Computed values

## ZrCeSi$_2$ (P2$_1$/m, #11)
DFT (r2SCAN) results
max. atomic moment: 0.78 μB
μ$_{0M}$: 0.00 T
magnitude of the spin polarisation of the Fermi-level density of states: 0.0 %
magnetic energy difference ΔE = E$_{other}$ − E$_{FM}$ (lowest-energy other order): -11 meV per magnetic atom

## Pb2BrF3 (P-3m1)
r²SCAN+rVV10 results
ΔH$_f$: -2.21 eV atom⁻¹

## AlSb, doped with 10^20.5 cm⁻³ Be, grown at 900 °C with anion share 0.7
Our DFT code (r²SCAN) results
log10 of the free hole concentration p in cm⁻³: 20.50
acceptor level above the valence band maximum: 0.0293 eV
solute supersaturation Δμ: 0.213 eV

## LaCuSi (P63/mmc)
DFT (r2SCAN) results
volume: 21.5 Å^3/atom
lab value: volume = 21.41 Å³/atom (diffraction)

## PdP2 (Pa-3)
DFT (r2SCAN) results
magnetization M: 0.00 μB per atom

## NiNdGe (Pnma, #62)
DFT (r2SCAN) results
ΔH$_f$: -0.72 eV atom⁻¹

## RaRh (P63/mmc)
DFT (r2SCAN) results
ΔH$_f$: -0.07 eV atom⁻¹

## Sb-exposed Ge(001) with incorporated C at Δμ_Sb = −0.08 eV
VASP (PBE) results
surface energy per unit area: 0.287 J m⁻²
average of the surface stress: 0.263 N/m
distance from a phase boundary: 0.56 eV
energy of segregation: -0.0768 eV

## Sn$_2$Ga$_3$Rh$_2$Ru$_2$ (Cmmm, #65)
DFT (r2SCAN) results
volume: 15.7 Å^3/atom

## cubic antiperovskite ZnNi$_3$N, (100) face
PET-MAD (on structures that it relaxed, not DFT) results
E$_a$(NH$_3$(g) dissociative adsorption, MLIP//MLIP): 0.19 eV
MLIP activation barrier E$_a$ for dissociation of adsorbed NH$_3$ at MLIP-optimized geometries: 1.41 eV

## Ni3Be (Pm-3m)
DFT (PBE) results
max. atomic moment: 0.44 μB
μ$_{0M}$: 0.35 T
magnitude of the spin polarisation of the Fermi-level density of states: 36 %
magnetic energy difference ΔE = E$_{other}$ − E$_{FM}$ (lowest-energy other order): 14 meV per magnetic atom

## PbSiO$_4$ (I4$_1$/amd, #141)
r²SCAN+rVV10 results
magnetization M: 0.00 μB per atom

## VRe2Si2 (P4/mbm)
DFT (r2SCAN) results
volume: 13.8 Å^3/atom

## WS$_2$–MoS$_2$ alloy (40% MoS$_2$) doped with Nb to 10^20.55 cm⁻³, grown at 1100 °C, anion share 0.85 and a hydrogen partial pressure of 10^−2 bar, with a post-growth anneal at 500 °C
VASP (PBEsol with hybrid band edges) results
remark: hydrogen from H2 or its compound with the anion, whichever gives it the lower chemical potential
log10 of the free hole concentration p in cm⁻³: 20.55
log10 concentration at the solubility limit (at./cm³): 20.53
solute supersaturation Δμ: 0.0126 eV

## strained Si:B (N_B = 4×10¹⁴ cm⁻³, ε = +0.32%)
VASP (PBEsol) results
remark: the next with an even envelope
spacing to the next energy level: 21.6 meV

## PtMgSr (Pnma, #62), $\mathrm{H_{i}}$ defect
DFT (r2SCAN) results
binding energy of a single interstitial H atom: 0.10 eV
excess volume of the cell with one added H atom over the pristine cell: 5.1 Å³
change in total cell magnetisation on addition of one hydrogen atom: 0.00 μB

## ZrTlTeSe (P3m1, #156)
r²SCAN+rVV10 results
ΔH$_f$: -0.94 eV atom⁻¹

## SnCsF$_3$ (R3m, #160)
r²SCAN+rVV10 results
D$_{calc}$: 4.69 g/cm3
energy relative to competing phases: 68 meV/atom
atomization energy per atom: 4.08 eV atom⁻¹

## PbTiO3 (R3m), Tl on Pb's site
DFT (r2SCAN) results
full width at half height of the defect luminescence band at 300 K: 0.50 eV
total Huang-Rhys (HR) factor of the defect centre: 13.8

## GdHI (P$\bar{6}$m2, #187), face: (0 0 1)
a learned potential, on slabs that it relaxed and DFT didn't results
area-weighted surface energy of the Wulff shape (MLIP-relaxed slabs, no DFT relaxation): 0.45 J m⁻²
area fraction of the dominant facet family in the Wulff shape (MLIP-relaxed slabs, no DFT relaxation): 36 %
flatness of the Wulff construction from slabs optimized with a machine-learned interatomic potential and not with DFT: 1.75
elongation of the Wulff construction from slabs optimized with a machine learning interatomic potential but not with DFT: 1
Wulff shape sphericity (MLIP-relaxed slabs, no DFT relaxation): 0.92
relative area of the {001} form in the equilibrium morphology (slabs optimised with a machine-learning force field, not by DFT): 27 %

## ZnSnF4 (P213)
DFT (r2SCAN) results
magnetization M: 0.00 μB per atom

## KBa3SbO6 (R-3c)
DFT (r2SCAN) results
magnetization M: 0.00 μB per atom

## 10^18.64 cm⁻³ Na-doped SnSe from growth at 283 °C and anion share 1
Our DFT code (r²SCAN) results
remark: an upper limit
compensating charge density (log10 of the value in cm⁻³): 12

## Si: silicon with 1 B and 1 Si added, structure 964afa
Our DFT code (PBEsol) results
relative energy (starting structure = 0): 0.37 eV